First-principles data

- trigonal Mg3Zn5S6Se2 in P3m1: PET-MAD-S 1.6 (machine-learned potential) (remark: without LO-TO splitting) highest-frequency Γ mode without LO–TO splitting 407 1/cm
- triclinic TeSe3O in P1, under biaxial strain of -1.5% in the (001) plane: DD-r²SCANH theoretical band gap 1.56 eV
- rhombohedral CrO2 in R3m: r²SCAN+rVV10 volume per atom 9.5 Å^3/atom [experiment: CrO2 (P42/mnm): volume = 9.50 Å³/atom (diffraction)]
- Ti2Fe2Co2AlGa in P-4m2: MACE-MPA-0 (machine-learned potential) Hill shear modulus 103.5 GPa, polycrystalline Young's modulus (Hill) 262.1 GPa, elastic tensor component C11 341.7 GPa, elastic tensor component C12 82.36 GPa, elastic tensor component C13 137.4 GPa, elastic tensor component C33 285.1 GPa
- tetragonal Cu5WSi4 in P4/mmm: hybrid DFT (HSE06) volume per atom 13.2 Å^3/atom
- orthorhombic C2Cl4N3P in Cmcm, at a pressure of 8 GPa: rVV10 lowest ω_opt(Γ) (< 0 if imaginary) 34.39 1/cm
- rhombohedral LuHfN2 in R-3m: PET-OMat-S (machine-learned potential) volume per atom 12.4 Å^3/atom
- TiCu2Al in P4/mmm: DFT (LDA) mean density of states in a window of roughly ±0.2 eV centred on EF 0.827 states/eV per atom, avg. Fermi velocity vF 3.833 10⁵ m/s, largest on-site spin moment 0.000 Bohr magnetons
- HfTa2Pt2S10 in C2/m: rev-vdW-DF2 mean density of states in a window of roughly ±0.4 eV centred on EF 0.288 states/eV per atom
- C11H17NO3 in P1, -0.75% uniaxial strain along [001]: HSE06+D3(BJ) theoretical Eg^dir 5.671 eV
- monoclinic CHN5O3 in Cc, -1.6% [001] uniaxial strain: HSE06+D3 theoretical Eg^dir 4.873 eV
- tetragonal Ti3NbNi2 in P4/mmm: DFT (PBEsol) E_f -0.23 eV per atom